First-principles data

Compound  Space group  Case  Theory  Remark  Result  experiment
bcc tantalum  -  +3% equibiaxial strain in (110)  optB88-vdW  -  calculated band gap 0.00 eV  unstrained Ta (Im-3m): band gap = 0 eV (a metal, no gap)
SnPt3S2Se6  -  free-standing 2D crystal, -0.8% uniaxial strain along the shortest lattice vector  GFN1-xTB (tight binding)  -  calculated band gap 1.08 eV  -
B3 zinc oxide  -  shear strain of +1.8% between the [001] and [110] directions  r2SCANh  -  calculated minimum direct band gap 2.010 eV  unstrained ZnO (zinc blende, F-43m): band gap = 3.27 eV
Cr4CN3  Pmmm  -  PBEsol  -  average DOS within approximately ±0.2 eV of the Fermi level 0.799 states/eV per atom; electron spin polarization in an energy window around E_F 35.63 %  -
Ni2GeNb  Pmmn  -  PBEsol  -  calculated band gap 0.00 eV  -
wurtzite aluminum nitride  -  -  LDA  -  calculated band gap 4.58 eV  band gap = 6.0 eV (wurtzite, 300 K)
wurtzite InAs  P63mc  -  PBE  doubtful  mass per unit volume 5.357 g cm⁻³  InAs (zincblende, F-43m): density = 5.667 g/cm³
In2Al4N5Sb  P3m1  -  LDA  -  average DOS within approximately ±0.4 eV of the Fermi level 0.116 states/eV per atom  -
silver fluoride (AgF)  -  free-standing 2D crystal  PBEsol  -  average DOS within approximately ±0.2 eV of the Fermi level 0.428 states/eV per atom; average in-plane Young's modulus of the sheet 17.85 N/m  -
Cd3MgCo2O6  #157  -  PBEsol  not the ground state  atomic volume 13.7 Å³/atom  -
HgGeO3  #155  -  r2SCAN  doubtful  average DOS within approximately ±0.2 eV of the Fermi level 0.016 states/eV per atom  -
CoNi3Si8  #12  under uniaxial strain of +2% in the [010] direction  PBE  -  average DOS within approximately ±0.4 eV of the Fermi level 0.224 states/eV per atom; E_strained − E_unstrained 2.960 meV per atom; uniaxial stress σ (positive in tension) 3.603 GPa  -
germanium telluride (GeTe)  -  free-standing 2D crystal  PBEsol  -  ionization potential (IP) 4.06 eV  -
Au5Pd3Sn8  #164  -  PBE  -  atomic volume 22.9 Å³/atom  -
CoZn2Te3  #44  constrained to the MnZn2Te3 lattice  PBE  -  average DOS within approximately ±0.2 eV of the Fermi level 0.273 states/eV per atom; electron spin polarization in an energy window around E_F -18.99 %; highest spin moment of any atom 2.148 μ_B  -
Sr2ZnN2  #139  -  HSE06  -  calculated minimum direct band gap 1.711 eV  -
YSc4In3N8  #6  +2% biaxial strain parallel to (001), zero out-of-plane strain  PBEsol  -  orientationally averaged effective hole mass (harmonic average) 0.535 m₀; E_strained − E_unstrained 13.22 meV per atom; average in-plane stress (tensile positive) 8.642 GPa  -
sodium bismuth sulfide (NaBiS2)  #187  -  r2SCAN  -  electron effective mass m* 0.28 m₀  -
KFeGe3O8  #2  -  r2SCAN  -  highest spin moment of any atom 4.070 μ_B  -
LaAu2Si2  #139  -  r2SCAN  -  lattice parameter a 4.370 Å; lattice parameter c 10.24 Å; mass per unit volume 9.999 g cm⁻³; mean nearest-neighbour distance 2.640 Å; min. Au–1NN distance 2.584 Å; longest Au–X distance (X = first-shell neighbor) 2.584 Å  a = 4.337, c = 10.18 Å (ThCr2Si2 type, X-ray powder diffraction)
MgZnW2O8  #3  under uniaxial strain of +2.4% in the [001] direction  PBEsol  -  electron effective mass m* 2.21 m₀  -
Na2O  Fm-3m  +1.5% shear strain between [001] and [110]  optB88-vdW  -  electron effective mass m* 0.33 m₀  -
TaSiCSn  #25  under 10 GPa pressure  PBE  -  lattice parameter a 2.930 Å; length of lattice vector b 2.975 Å; lattice parameter c 7.281 Å; mass per unit volume 8.891 g cm⁻³; mean nearest-neighbour distance 2.113 Å; min. Ta–1NN distance 2.649 Å  -
CaSrNb2O6  #123  -  SevenNet-0 (machine-learned potential)  -  atomic volume 13.5 Å³/atom  -
AgCu2Sn  #123  -  PBE  -  lowest q = 0 optical phonon frequency ν_opt (minus sign if imaginary) 41.65 cm-1  -
GaTe  -  sheet, +3% biaxial strain in its plane  PBEsol  -  ionization potential (IP) 5.26 eV  -
CuNiSn2  #164  constrained to the AgNiSn2 lattice  vdW-DF  -  average DOS within approximately ±0.2 eV of the Fermi level 0.510 states/eV per atom; mean Fermi speed 7.124 10⁵ m/s  -
ZrPtSi2  #31  -1.2% equibiaxial strain in (010)  vdW-DF-cx  -  average DOS within approximately ±0.2 eV of the Fermi level 0.255 states/eV per atom  -
HfWO5  Pmn21  at 4 GPa  PBE  -  atomic volume 14.2 Å³/atom  -
Pt6PbSb  #123  under uniaxial strain of +1.5% in the [110] direction  r2SCAN  -  atomic volume 16.9 Å³/atom  -
Hf3CN2  #69  -  r2SCAN  -  average DOS within approximately ±0.4 eV of the Fermi level 0.212 states/eV per atom  -
Mn2SeTe  #10  -  PBEsol  -  calculated band gap 0.16 eV  Mn2SeTe (alloy, P63mc): band gap = 2.7 eV (film, UV-visible optical transmission)